Cs3Cu8Se6 (C2/m): calculated and measured properties

Volume: calculated: DFT-r2SCAN 22.51 Å³/atom; r2SCAN+rVV10 21.9 Å³/atom; DFT-PBE 23.17 Å³/atom; PET-OMat-S (machine-learned potential) 22.88 Å³/atom; DFT-PBEsol 21.58 Å³/atom | expt.: 22.98 Å³/atom (diffraction)